Simulation summary

vdW-DF3-opt2 run on SeOF2 (P21/m) finished: atomic volume = 16.0 Å3/atom [experiment: SeOF2 (Pca21): volume = 16.44 Å³/atom (diffraction)]
r2SCAN+D3(BJ) run on Al2S2IBr (Cm), +2.4% shear strain between [010] and [100] finished: lowest zone-center optical phonon frequency (negative if imaginary) = 38.83 cm-1
GGA-PBEsol run on lanthanum platinum nickel silicide LaPtNiSi (#160) finished: lowest zone-center optical phonon frequency (negative if imaginary) = 83.49 cm-1, phonon-limited in-plane resistivity ρ_ab at room temperature = 12.91 μΩ·cm, phonon-limited electrical resistivity ρ_c at room temperature = 38.67 μΩ·cm, electron-phonon coupling parameter = 0.366, electron mean free path at room temperature = 8.128 nm
MACE-MPA-0 (machine-learned potential) run on InGa₂BN₄ (#160) (remark: without LO-TO splitting) finished: maximum zone-center phonon frequency (no LO-TO splitting) = 1047 cm-1
HSE run on zirconium tantalum silicide ZrTaSi (#139), +1.5% shear, axes [001] and [100] finished: density of states N(E) averaged over approximately E_F ± 0.2 eV = 0.347 states/eV per atom, energy relative to the unstrained structure = 1.263 meV atom⁻¹, tangential stress = 1.489 GPa
r²SCAN run on Li3Au3H4F2 (Cm) finished: computed lowest direct bandgap = 1.611 eV
PBEsol+DMFT run on cesium rubidium rhodium fluoride CsRb₂RhF₆ (#148) finished: largest long-lived d-shell local moment in the paramagnetic state = 0.000 μ_B, largest instantaneous d-shell magnetic moment = 0.793 μ_B
B3LYP run on calcium lanthanum tantalum oxide Ca₂LaTaO₆ (#148) (remark: without LO-TO splitting) finished: maximum zone-center phonon frequency (no LO-TO splitting) = 755 cm-1
PET-OMat-S+D3(BJ) (machine-learned potential) run on Zn₃Se₂Te (#21) finished: enthalpy of formation = -0.44 eV per atom
mBEEF run on K3Sr3P2Sb (P-62m) finished: atomic volume = 33.4 Å3/atom
r²SCAN run on brookite TiO2 (Pbca), -1.6% uniaxial strain along [001] finished: static k value = 60.3 [experiment: unstrained TiO2 (brookite, Pbca): static permittivity = 80 (natural mineral sample)]
MACE-MPA-0+D3(BJ) (machine-learned potential) run on Al₃As₂Bi (#44) (remark: without LO-TO splitting) finished: maximum zone-center phonon frequency (no LO-TO splitting) = 345 cm-1